Simulation summary

Compound & Space group & System & Theory & Remark & Result & measured \\
\hline
Ga3Al2Sb2As3 & Cm, no. 8 & - & B1WC & - & computed band-gap energy 1.37 eV & - \\
AlAgP2Se5S & P1, no. 1 & - & HSE06+D3 & - & lowest zone-centre optic mode frequency (negative when imaginary) 34.10 cm-1 & - \\
LaLuCu2O2Se2 & P4mm & - & MACE-MPA-0+D3(BJ) (machine-learned potential) & - & ΔEf -2.08 eV atom⁻¹ & - \\
ZrCoNiSi2 & I-4m2 & - & HSE06 & - & density of states N(E) averaged over approximately EF ± 0.2 eV 0.242 states/eV per atom; spin polarization P close to the Fermi level 16.74 %; modulus of rigidity (Hill average) 103.7 GPa; polycrystalline Young's modulus (Hill) 259.2 GPa; stiffness matrix element C11 290.7 GPa; stiffness matrix element C12 97.53 GPa & - \\
GaSr3O & Pm-3m, no. 221 & - & LDA & without LO-TO splitting & highest Γ-point phonon frequency 262 cm-1 & - \\
CdPbSb2 & I-42d & - & r²SCAN & - & volume per atom 36.6 A^3/atom & - \\
ScYNa2Se4 & P2/m, no. 10 & - & PBEsol & doubtful & conduction-band effective mass 0.59 m₀ & - \\
RaPbSe2 & R-3m & - & HSE06 & - & computed direct gap Eg,dir 2.200 eV & - \\
BiTlSe2 & R3m, no. 160 & - & HSE06 & - & computed band-gap energy 0.83 eV & - \\
Pb3MgS4 & C2/m, no. 12 & - & LC-ωPBE & without LO-TO splitting & highest Γ-point phonon frequency 284 cm-1 & - \\
NaLiSO4 & I-4 & - & PBEsol & - & volume per atom 13.6 A^3/atom & NaLiSO4 (P31c): volume 11.83 Å³/atom (296 K, diffraction) \\
BiInO2 & P63/mmc, no. 194 & (11-20) plane strained biaxially by -3.6%, remaining dimensions unchanged & HSE06 & without LO-TO splitting & highest Γ-point phonon frequency 619 cm-1 & - \\
cubic Rb2Se & - & - & r²SCAN & - & lowest zone-centre optic mode frequency (negative when imaginary) 76.53 cm-1; average κL at room temperature 2.109 W/mK; orientation-averaged phonon thermal conductivity at room temperature for isotopically pure material 2.122 W/mK & - \\
AlGaB2N4 & Amm2, no. 38 & under biaxial strain of -0.8% in the (001) plane & r²SCAN & - & volume per atom 8.2 A^3/atom & - \\
BaIrNiCu & R3m & - & HSE06 & - & lowest zone-centre optic mode frequency (negative when imaginary) 45.90 cm-1 & - \\
Au3V2Nb2 & P3m1, no. 156 & - & PET-OMat-S (machine-learned potential) & not the ground state; doubtful: the cell and its end members may not have kept one structure & mixing energy relative to Nb4Au3 and V4Au3 in the P6/mmm structure 10.28 meV/atom & - \\